Calculated properties

Task: estimate the HSE06@PBE result for LaO4Ta (space group No. 13).
Answer: computed Eg 5.85 eV

Task: estimate the PET-OMat-S (machine-learned potential) result for MgO3Zn2 (space group No. 12) (+0.8% uniaxial deformation along [100]).
Answer: strain-induced change in total energy 0.362 meV per atom and uniaxial tensile stress (negative in compression) 1.490 GPa

Task: estimate the DFT (LDA) result for ScGaN2 (space group R-3m).
Answer: mass per unit volume 5.897 g/cm^3, ⟨dNN⟩ 2.145 Å, lattice parameter along the a axis 3.084 Å, cell length c 14.64 Å and mean distance between the gallium site and the 6 closest atoms 2.131 Å

Task: estimate the PET-OMat-S (machine-learned potential) result for ordered PdPtGe0.5Si0.5 (space group No. 187).
Answer: formation energy -0.36 eV atom⁻¹

Q: What does MACE-MPA-0 (machine-learned potential) give for ordered AlP0.25As0.75 (space group No. 38) (-2.4% biaxial strain parallel to (001))?
A: The strain-induced change in total energy is 8.261 meV per atom and the half-trace of the in-plane stress tensor (compression negative) is -2.427 GPa.

Q: What does MACE-MPA-0 (machine-learned potential) give for HgMgS3Zn (space group No. 156)?
A: The bulk modulus K is 56 GPa.

Q: What does PBEsol+D3 give for ordered GaP0.4As0.6 (space group No. 160)?
A: The computed minimum direct band gap is 0.991 eV.
Experimentally, GaP0.4As0.6 (alloy, F-43m) has a band gap of 1.91 eV (300 K).

Task: estimate the PW91 result for CuAu-ordered Ga2AsP (space group P-4m2) (-3% biaxial strain in the (001) plane).
Answer: V/N 21.4 Å^3/atom

Q: What does rVV10 give for AlBNAs (space group P-6m2)?
A: The lowest Γ-point phonon frequency excluding acoustic modes (imaginary reported as negative) is -86.40 1/cm.

Q: What does DFT-PBEsol give for AsGa3In4P6 (space group No. 8) ([010], [100] shear strain component = +3.38%)?
A: The strain-induced change in total energy is 4.023 meV per atom and the shear stress τ is 1.631 GPa.

Task: estimate the vdW-DF result for BaPbZr2O6 (space group Pmm2) (-1.5% uniaxial strain along [001]) (remark: doubtful).
Answer: harmonic mean of the directional hole effective masses 1.661 mₑ

Q: What does DFT-PBEsol give for TiNiCu2Al8 (space group P422) (+1.2% biaxial strain in the (110) plane)?
A: The lattice parameter along the a axis is 6.050 Å, the cell length c is 5.004 Å, the mass per unit volume is 4.077 g/cm^3, the ⟨dNN⟩ is 2.521 Å, the d_min(Cu–first shell) is 2.502 Å and the largest Cu–ligand distance in the first coordination shell is 2.621 Å.